Computed values

DFT-r2SCAN gives LaB$_6$ in Pm$\bar{3}$m, #221 (under 6 GPa) a mean density of states in a window of roughly ±0.2 eV centred on E$_F$ of 0.118 states/eV per atom.
WC gives NaAgS in I4/mmm, #139 a theoretical band gap of 1.81 eV.
DFT-HSE06 gives Ba2MnVO6 in Pmm2 a largest local magnetic moment (spin contribution) of 3.255 μB.
DFT-PBE predicts that KNaGeAs$_2$ in Ima2, #46 ((001) plane strained biaxially by -1.5%) has a largest As–ligand distance in the first coordination shell of 2.483 Å and an out-of-plane strain ε$_⊥$ for the (001) orientation of 1.222 %.
DFT-r2SCAN predicts that GaAs has a modulus of rigidity (Hill average) of 47.68 GPa, a VRH-averaged elastic modulus E of 117.3 GPa, an elastic tensor component C$_{11}$ of 117.0 GPa, an elastic tensor component C$_{12}$ of 49.89 GPa and an elastic tensor component C$_{44}$ of 60.32 GPa. In experiments on it, the shear modulus is 46.6 GPa, the Young's modulus is 116 GPa, the C11 is 119 GPa (zincblende, 300 K, recommended value), the C12 is 56.6 GPa (zincblende) and the C44 is 59.4 GPa (zinc blende, 300 K).
DFT (LDA) predicts that Fe5CdO8 in F-43m has a mean density of states in a window of roughly ±0.4 eV centred on E$_F$ of 0.676 states/eV per atom, a spin polarisation of the electronic states near the Fermi level of -32.59 % and a largest local magnetic moment (spin contribution) of 3.692 μB.
RPBE predicts that WRuN2 in Pmm2 has a heat of formation of 0.23 eV atom⁻¹.
PET-OMat-S (machine-learned potential) predicts that PtNi$_5$Al$_2$ in R$\bar{3}$m, #166 has an elastic tensor component C$_{11}$ of 292.1 GPa, an elastic tensor component C$_{12}$ of 149.2 GPa, an elastic tensor component C$_{13}$ of 118.6 GPa, an elastic tensor component C$_{33}$ of 324.5 GPa and an elastic tensor component C$_{44}$ of 28.74 GPa.
DFT (LDA) predicts that ReMo2TaS8 in Pmm2, No. 25 (+2% biaxial strain in the (010) plane, other dimensions held) (remark: doubtful) has an electron band mass of 1.03 m0.
PET-OMat-S (machine-learned potential) gives BaCuB2O5 in C2 (+1.5% biaxial strain in the (001) plane) a cell volume per atom of 13.9 Å3/atom. Measurements on unstrained BaCuB2O5 (C2) find a volume of 13.04 Å³/atom (diffraction).
DFT-PBE gives NaSbF4 in R-3m a cell volume per atom of 14.8 Å3/atom. Experimentally, NaSbF4 (P21/c) has a volume of 15.89 Å³/atom (diffraction).
DFT-PBEsol gives Cd3SiO5 in P4/nmm (+0.5% biaxial strain in the (001) plane) (remark: doubtful) a hole effective mass m$_h$* harmonically averaged over directions of 1.125 m0.
DFT-HSE06 predicts that Pb2TiSnO6 in I4mm has a theoretical band gap of 3.59 eV.
DFT-PBEsol gives Fe3Sn in Pm-3m an elastic tensor component C$_{12}$ of 145.5 GPa, an elastic tensor component C$_{44}$ of 108.2 GPa, a largest local magnetic moment (spin contribution) of 2.185 μB, a polycrystalline Poisson's ratio ν (Hill average) of 0.317, a longitudinal sound velocity v$_l$ (polycrystalline) of 5.431 km/s and a transverse sound velocity v$_t$ of the polycrystalline aggregate of 2.812 km/s. Experimentally, Fe3Sn (P63/mmc) has an ordered moment of 2.2 μB (for Fe, saturation magnetisation).
GFN1-xTB (tight binding) predicts that ordered Sn$_{0.625}$Ge$_{0.375}$ in P$\bar{4}$3m, #215 has a cell volume per atom of 29.6 Å3/atom.
PBE0@PBE predicts that MgZnAl$_4$O$_8$ in F$\bar{4}$3m, #216 ((001) plane strained biaxially by +0.75%) has a theoretical band gap of 6.82 eV.
DFT-PBE gives CeAu4Si2 in Cmmm (+3% biaxial strain in the (100) plane) a net magnetic moment μ of 0.11 μB/atom.
DFT (LDA) gives W2IrPt in Pmm2 a mean density of states in a window of roughly ±0.2 eV centred on E$_F$ of 0.493 states/eV per atom and an average electron speed at the Fermi level of 5.402 10⁵ m/s.
DFT-r2SCAN predicts that ordered Mg$_{0.2}$Zn$_{0.8}$O in P3m1, #156 (P3m1 atomic arrangement with 10% mixed pairs) has a cell volume per atom of 11.9 Å3/atom.
DFT-r2SCAN predicts that H2MnFeO4 in Pmc21 (-1.5% uniaxial strain along [010], other dimensions held) has an average nearest-neighbour interatomic distance of 1.386 Å, a shortest H nearest-neighbour distance of 0.993 Å and a largest H–ligand distance in the first coordination shell of 0.997 Å.
PET-OMat-S (machine-learned potential) predicts that CoAgTe$_4$ in P2$_1$/c, #14 has a heat of formation of -0.11 eV atom⁻¹.
DFT (LDA) predicts that a sheet of Sc2Se2Te (remark: doubtful) has a conduction band minimum below the vacuum level of 5.11 eV.
MACE-MPA-0+D3(BJ) (machine-learned potential) gives O3-NaCrO2 in R-3m (remark: not the ground state) a cell volume per atom of 10.6 Å3/atom.
PBE+D3(BJ) gives ReVS2Te2 in P-6m2, No. 187 (-0.75% biaxial strain in the (0001) plane) a mean density of states in a window of roughly ±0.2 eV centred on E$_F$ of 0.509 states/eV per atom, a strain energy E$_s$ of 1.494 meV/atom and an average of the two in-plane principal stresses (tension taken as positive) of -1.591 GPa.
GLLB-SC gives HfZrO4 in Pmmn (+2% biaxial strain in the (001) plane) an electron band mass of 1.11 m0.
PET-OMat-S (machine-learned potential) predicts that HgCd$_2$SeTe$_2$ in I$\bar{4}$m2, #119 (remark: without LO-TO splitting) has a maximum zone-center phonon frequency (no LO-TO splitting) of 153 cm-1.
rigid-ion Morse (force field) predicts that h-BaTiO$_3$ ((0001) plane strained biaxially by -2%) has a cell volume per atom of 12.9 Å3/atom. Experiment gives unstrained BaTiO3 (P63/mmc) a volume of 13.21 Å³/atom (296 K, diffraction).
HSE06@PBE gives ZnSnO$_3$ in R3c, #161 ((0001) biaxial strain, ε$_∥$ = +3%, ε$_⊥$ = 0) a theoretical band gap of 2.21 eV. Experimentally, unstrained ZnSnO3 (R3c) has a band gap of 3.4 eV.
DFT (LDA) predicts that a 2D sheet of Sn$_2$GeS$_6$ has a conduction band minimum below the vacuum level of 5.54 eV.
DFT (LDA) gives ordered Ge$_{0.75}$Si$_{1.25}$C in P3m1, #156 (under 3 GPa) (remark: doubtful: the k-mesh, or the interpolation on it, may be too coarse) a mean density of states in a window of roughly ±0.4 eV centred on E$_F$ of 0.243 states/eV per atom.
DFT-PBE predicts that a 2D sheet of MoReS$_4$ (in-plane ε$_{xx}$ = ε$_{yy}$ = +1.6%) has an average nearest-neighbour interatomic distance of 2.397 Å, a thickness d from the bottommost to the topmost atom of 3.177 Å, a shortest Mo nearest-neighbour distance of 2.405 Å and a largest Mo–ligand distance in the first coordination shell of 2.472 Å.
DFT (LDA) gives KLaZr$_2$O$_6$ in I$\bar{4}$2m, #121 (under 1.5 GPa) a theoretical min. direct gap of 3.855 eV.